Computed values

Na3ScF6 (P21/c), -2% biaxial strain in the (001) plane | PBEsol | calculated energy band gap 7.05 eV
monoclinic ordered TaAs₁.₅P₀.₅ (Cm), +1% uniaxial strain along [001] | WC | calculated energy band gap 0.00 eV
rhombohedral LuAl₃O₆ (R3) | MS2 | calculated energy band gap 5.45 eV
tetragonal Sr₂ScNbO₆ (I4/m) | HSE06 | calculated energy band gap 4.48 eV
monoclinic LaTaO₄ (P2/c), on the lattice of YTaO4 | HSE06@PBE | calculated energy band gap 5.90 eV
CoAl4 (Ccce) | PBE | calculated energy band gap 0.00 eV
Au2O3 (Fdd2) | WC | calculated energy band gap 0.82 eV
rhombohedral CdSiO₃ (R3̄c) | PBE | calculated energy band gap 2.40 eV [expt.: CdSiO3 (P21/c): band gap = 5.1 eV (powder, 10 K, synchrotron UV-VUV luminescence excitation edge)]
rhombohedral ordered InSe₀.₅S₀.₅ (R3m), +0.75% biaxial strain in the (0001) plane | HSE06@PBE (remark: doubtful: the step to a band edge, which was taken from another method's bands, may not hold here) | calculated energy band gap 0.73 eV
orthorhombic SiC (Imm2) | PBE | calculated energy band gap 0.28 eV [expt.: SiC (α, P63mc): band gap = 2.99 eV (300 K, indirect)]
2H-MoTe₂, +4.5% biaxial strain in the (0001) plane, other dimensions held | LDA | calculated energy band gap 0.37 eV [expt.: unstrained MoTe2 (2H (alpha), P63/mmc): band gap = 0.96 eV (77 K, scanning tunneling spectroscopy)]
orthorhombic SrPbHf₂S₆ (Amm2) | r²SCAN | calculated energy band gap 1.34 eV
rhombohedral Mo₃Cr₃Ge₂ (R32) | PBE | calculated energy band gap 0.00 eV
WS₂, atomically thin sheet, +2% uniaxial strain in its plane, at right angles to a shortest lattice vector | PBE | calculated energy band gap 1.85 eV
rock-salt YSe (Fm-3m), at 1.5 GPa | PBEsol | calculated energy band gap 0.00 eV [expt.: YSe (Fm-3m) at ambient pressure: band gap = 0 eV (a metal, no gap)]
rhombohedral PbRuSb₂ (R3m), at 4 GPa | PBE | calculated energy band gap 0.00 eV